Compound	Space group	Case	observed	Theory	Remark	Result
CaMnSi2O6	R-3	-3% uniaxial strain along [11-20]	unstrained CaMnSi2O6 (C2/c): volume = 11.65 Å³/atom (diffraction)	LC-ωPBE	-	volume per atom 12.6 Å³/atom
Ba2LaNbO6	R-3	+0.8% biaxial strain in the (0001) plane	unstrained Ba2LaNbO6 (C2/m): volume = 15.61 Å³/atom (300 K, diffraction)	DFT-PBEsol	-	volume per atom 16.0 Å³/atom
Li-Ga compound Li₃Ga	Fm3̄m, #225	-3.6% biaxial strain parallel to (110)	-	MS2	-	volume per atom 14.8 Å³/atom
half-Heusler MgPtSb	F-43m	-	-	HSE12s	without LO-TO splitting	highest-frequency Γ mode without LO–TO splitting 242 cm-1